Simulation summary

| Formula | Symmetry | System | Theory | Remark | Result | experimental value |
|---|---|---|---|---|---|---|
| La1 Pb2 Ru2 Sr1 | P4mm | - | PET-OMAD-S (machine-learned potential) | - | volume 26 Å3/atom | - |
| Rb2TlBr3 | Immm | - | mBEEF | - | volume 41 Å3/atom | - |
| S7 Sn3 Te1 Ti1 | P3m1 | [11-20] axis strained uniaxially by -1.2% | MS0 | doubtful: the average over energy may be far from the value at the Fermi level itself, and can even change the other way | mean density of states in a window of roughly ±0.4 eV centred on E_F 0.270 states/eV per atom | - |
| Cl6 Co1 Ni1 | P-31m | [0001] axis strained uniaxially by +2% | rev-vdW-DF2 | - | spin polarization near the Fermi level 97.91 %; maximum site-projected spin moment 0.750 μ_B; strain energy per atom 2.030 meV atom⁻¹; σ (uniaxial, tension positive) 1.796 GPa | - |
| Pu1 Si1 | Pnma | - | DFT-r2SCAN | - | mean density of states in a window of roughly ±0.4 eV centred on E_F 1.155 states/eV per atom; spin polarization near the Fermi level 73.16 %; maximum site-projected spin moment 5.087 μ_B | - |
| F5 Sn1 V1 | Immm | magnetic ordering: ferromagnetic | DFT-HSE06 | - | maximum site-projected spin moment 1.634 μ_B | - |
| Pb2S3 | P21/c | at 0.5 GPa | DFT-HSE06 | - | calculated electronic band gap 0.5 eV | - |
| NbMoSi2C4 | P3m1 | P3m1 order with 10% unlike pairs | DFT-PBEsol | doubtful: the average over energy may be far from the value at the Fermi level itself, and can even change the other way | mean density of states in a window of roughly ±0.4 eV centred on E_F 0.390 states/eV per atom | - |
| Ca1 F2 | Fm-3m | - | DFT (LDA) | - | directionally averaged hole effective mass (harmonic mean) 1.815 m_0 | - |
| C9 Fe3 O9 Te2 | P-1 | pressurized to 1 GPa | r2SCAN+rVV10+SOC | doubtful | electron effective mass m* 4.17 m_0 | - |
| Pt3 V2 | Immm | under biaxial strain of -3% in the (100) plane | DFT-PBEsol | - | calculated electronic band gap 0.0 eV | - |
| Al1 Li1 Se2 | Cm | - | DFT-HSE06 | - | calculated electronic band gap 1.7 eV | Al1 Li1 Se2 (Pna21): band gap 3.6 eV (powder, optical band gap) |
| Ag4 Ba1 Y1 | F-43m | - | DFT-PBEsol | - | calculated electronic band gap 0.0 eV | - |
| CaCoIn | Pnma | at 0.5 GPa | DFT-HSE06 | - | calculated electronic band gap 0.0 eV | - |
| O7 Si2 V2 | Fd-3m | - | PET-OMat-S (machine-learned potential) | - | volume 9 Å3/atom | - |
| Hg1 Mg4 S2 Te3 | Cm | - | MACE-MPA-0 (machine-learned potential) | - | volume 30 Å3/atom | - |